| Compound | Symmetry | Theory | Remark | Result | expt. |
|---|---|---|---|---|---|
| KP3O8 | P-3 | HSE06 | - | calculated direct band gap 7.42 eV | - |
| Sr2Zn3O5 | Amm2 | HSE06 | - | calculated direct band gap 3.50 eV | - |
| AgZn2O(BO3) | P21/c | HSE06 | - | calculated direct band gap 2.70 eV; calculated energy gap including spin-orbit interaction 2.65 eV | - |
| CuYBaS3 | Cmcm, No. 63 | HSE06 | - | calculated direct band gap 2.36 eV; calculated energy gap including spin-orbit interaction 2.08 eV | - |
| thorium titanate | C2/c, No. 15 | HSE06 | - | calculated direct band gap 5.12 eV; calculated energy gap including spin-orbit interaction 4.93 eV; ρ 6.48 g/cm3; decomposition energy (negative if stable) 10 meV/atom | density 6.462 g/cm³ (α, synthetic, flux method, X-ray diffraction) |
| olivine-type ScLiSiO4 | - | HSE06 | - | calculated direct band gap 6.69 eV | - |
| AgSrP | P6_3/mmc, No. 194 | HSE06 | - | calculated direct band gap 0.89 eV | - |
| InBiO4 | Cmmm, No. 65 | HSE06 | - | calculated direct band gap 0.94 eV; ρ 8.12 g/cm3; decomposition energy (negative if stable) 55 meV/atom | - |
| V3Rb2O8 | P4bm, No. 100 | HSE06 | - | calculated direct band gap 2.94 eV | - |
| USrF6 | Fm-3m, No. 225 | HSE06 | - | calculated direct band gap 3.62 eV; calculated energy gap including spin-orbit interaction 3.37 eV | - |
| Nd2BaS4 | Pnma, No. 62 | HSE06 | 4f levels left out | calculated direct band gap 2.58 eV; calculated energy gap including spin-orbit interaction 2.57 eV | - |
| In5As3S3 | Pmm2, No. 25 | r²SCAN+rVV10 | - | calculated direct band gap 0.64 eV | - |
| LiGe2N3 | Cmc2_1, No. 36 | HSE06 | - | calculated direct band gap 4.38 eV; calculated energy gap including spin-orbit interaction 4.37 eV | band gap 4.16 eV |
| Pr2NCl3 | Ibam, No. 72 | r²SCAN+rVV10 | 4f levels left out | calculated direct band gap 3.64 eV | - |
| AlBiTe | Pnma, No. 62 | HSE06 | - | calculated direct band gap 1.52 eV; calculated energy gap including spin-orbit interaction 0.78 eV | - |
| LiTaWO6 | P-421m | HSE06 | - | calculated direct band gap 4.57 eV | - |
| SnAuTm | F-43m, No. 216 | r²SCAN | 4f levels left out | calculated direct band gap 1.11 eV | - |
| BiLuSrBaO6 | Pc, No. 7 | HSE06 | - | calculated direct band gap 3.73 eV | - |
| rubidium pyroselenite | P1, No. 1 | HSE06 | - | calculated direct band gap 4.88 eV | - |
| TaNdNaKO5 | P4/nmm, No. 129 | HSE06 | 4f levels left out | calculated direct band gap 4.99 eV; calculated energy gap including spin-orbit interaction 4.99 eV | - |
| double perovskite barium indium tantalate | - | HSE06 | - | calculated direct band gap 5.93 eV; calculated energy gap including spin-orbit interaction 5.84 eV | - |
| InCd2NaTe4 | I-42m, No. 121 | HSE06 | - | calculated direct band gap 1.76 eV | - |
| Be2Sn2AsP3 | C2 | HSE06 | - | calculated direct band gap 1.59 eV | - |
| Zn2GeTe4 | I-42m, No. 121 | HSE06 | - | calculated direct band gap 1.62 eV; calculated energy gap including spin-orbit interaction 0.86 eV | - |